Calculated properties

TiAg₃ (space group P6₃/mmc, #194) ((0001) in-plane biaxial strain of +1%) was studied in r²SCAN-L, where its calculated band gap equals 0.00 eV.

Within GGA-PBEsol, Zr4MgSn (space group I422) (on the lattice of Zr4AlSn) is found to have a resistivity from phonons at 300 K (in the basal plane) of 100.7 μΩ cm, a resistivity from phonons at 300 K (along c) of 64.53 μΩ cm, an electron-phonon coupling constant λ of 0.461 and an electrons' mean free path at 300 K of 2.396 nm.

Within GGA-PBEsol, Sc₂TiGa (space group P4/mmm, #123) is found to have an elastic Debye temperature of 407.2 K.

VPd₃Se₄ (space group P4̄3m, #215) was studied in GGA-PBEsol, where its volume equals 23.8 Å³ per atom.

Within HSE12s, Rb₂AuCl (space group P4/mmm, #123) is found to have a calculated band gap of 1.62 eV.

Within r2SCAN meta-GGA, Al5P3AsSb (space group R3m) (remark: without LO-TO splitting) is found to have a highest zone-center phonon of 459 cm⁻¹.

Within BLYP, MnAu2Ga (space group Fm-3m) (+2.4% uniaxial strain along [110], other dimensions held) is found to have a density of states within about 0.2 eV of the Fermi level of 0.440 states/eV per atom, a mean Fermi velocity of 7.514 10⁵ m/s, a spin polarisation near the Fermi level of -19.74 % and a largest spin moment on one atom of 4.026 μB.

Within r2SCAN meta-GGA, TaZn5 (space group P-62m) is found to have a density of states within about 0.2 eV of the Fermi level of 0.490 states/eV per atom, a Drude plasma energy (mean over directions) of 3.976 eV, a Drude plasma energy (in the basal plane) of 4.401 eV, a Drude plasma energy (along c) of 2.947 eV, a resistivity times mean free path, ρλ (mean over directions) of 13.37 10⁻¹⁶ Ω m² and a resistivity times mean free path, ρλ (in the basal plane) of 11.27 10⁻¹⁶ Ω m².

Within GGA-PBEsol, PdRh2 (space group Immm) is found to have a volume of 13.8 Å³ per atom.

Hf₂V₂C₃ (space group I4/mmm, #139) was studied in SevenNet-0 (machine-learned potential), where its elastic constant C44 equals 79.23 GPa, its Poisson's ratio (Hill average) equals 0.278, its longitudinal speed of sound in a polycrystal equals 5.912 km/s, its transverse speed of sound in a polycrystal equals 3.279 km/s and its elastic Debye temperature equals 472.5 K.

Within optB86b-vdW, SnGeAs₂ (space group I4̄2d, #122) is found to have a density of states within about 0.2 eV of the Fermi level of 0.289 states/eV per atom.

Within optB86b-vdW, TaPd₂ (space group I4/mmm, #139) (remark: doubtful: it includes the strain energy of another functional's geometry) is found to have a formation energy of -0.45 eV per atom.

Within r2SCAN meta-GGA, BaCaLi₂P₂ (space group P3̄m1, #164) is found to have an electron effective mass of 0.49 electron masses.

Within rev-vdW-DF2, HfZrCSe (space group P6₃mc, #186) (remark: doubtful: it includes the strain energy of another functional's geometry) is found to have a formation energy of -1.31 eV per atom.

NiAs-type NbS ((101̄0) in-plane biaxial strain of -1.5%) was studied in vdW-DF3-opt1, where its density of states within about 0.2 eV of the Fermi level equals 0.633 states/eV per atom, its mean Fermi velocity equals 5.319 10⁵ m/s, its energy relative to the unstrained cell equals 5.940 meV/atom and its mean in-plane stress, positive in tension equals -4.556 GPa.

Within r2SCAN meta-GGA, MnPd₂Pb (space group Fm3̄m, #225) ((001) in-plane biaxial strain of -1.2%) is found to have a magnetic moment of 1.12 μB per atom.

NbNi2Si3 (space group P-4m2) was studied in SevenNet-l3i5 (machine-learned potential), where its shear modulus (Hill average) equals 36.49 GPa, its Young's modulus (Hill average) equals 101.9 GPa, its elastic constant C11 equals 223.5 GPa, its elastic constant C12 equals 146.1 GPa, its elastic constant C13 equals 131.2 GPa and its elastic constant C33 equals 204.1 GPa.

MoNi₂Ga (space group P4/mmm, #123) was studied in r²SCAN+SOC, where its density of states within about 0.2 eV of the Fermi level equals 0.825 states/eV per atom.

Sr₃Ag₂Cu₂P₄ (space group P3̄m1, #164) was studied in r2SCAN meta-GGA, where its lowest optical phonon at the zone centre (negative if imaginary) equals 37.39 cm⁻¹.

Mg₂CdO₃ (space group P3̄m1, #164) ((101̄0) in-plane biaxial strain of -0.8%) was studied in HSE06 hybrid DFT, where its calculated band gap equals 3.52 eV.

NbVMo2 (space group Imm2) was studied in HSE12s, where its density of states within about 0.2 eV of the Fermi level equals 0.563 states/eV per atom and its mean Fermi velocity equals 5.970 10⁵ m/s.

CuAgS (space group C2/m, #12) was studied in rVV10, where its density of states within about 0.4 eV of the Fermi level equals 0.192 states/eV per atom and its highest zone-centre vibration of the computed cell equals 255.7 cm⁻¹.

Within HISS, SnSTe (space group F4̄3m, #216) (remark: doubtful) is found to have a calculated band gap of 0.50 eV.

Within N12, Ni₃Sn₂Pb (space group R32, #155) is found to have a density of states within about 0.4 eV of the Fermi level of 0.524 states/eV per atom.

Within revPBE0, B3 BeTe ([110], [001] shear strain component = +0.75%) is found to have a calculated band gap of 3.42 eV. Measurements on unstrained BeTe (zincblende, F-43m) find a band gap of 2.7 eV.

TiPtHg (space group P4/nmm, #129) ([100], [001] shear strain component = +2.4%) was studied in MACE-MPA-0 (machine-learned potential), where its lowest optical phonon at the zone centre (negative if imaginary) equals 38.29 cm⁻¹.

Within HSEsol, In₃Ga₂AsP₄ (space group Imm2, #44) is found to have a calculated smallest direct gap of 1.305 eV.

CaY₃ (space group P6̄m2, #187) was studied in HSE12s, where its density of states within about 0.2 eV of the Fermi level equals 1.351 states/eV per atom and its mean Fermi velocity equals 1.450 10⁵ m/s.

BaPb₃S₄ (space group Cmmm, #65) was studied in r2SCAN meta-GGA (remark: doubtful), where its hole mass (harmonic mean over directions) equals 0.184 m_e.

CaPbScIn (space group F4̄3m, #216) was studied in HSE06 hybrid DFT, where its volume equals 26.4 Å³ per atom.

CS₂ (space group Pa3̄, #205) was studied in DFT-LDA (remark: without LO-TO splitting), where its highest zone-center phonon equals 1537 cm⁻¹. Experimentally, CS2 (Cmce) has a highest zone-centre phonon of 1530 cm⁻¹ (ATR infrared).

Within rVV10, SnSc₄Te₇ (space group P3̄m1, #164) is found to have a bulk modulus of 32 GPa.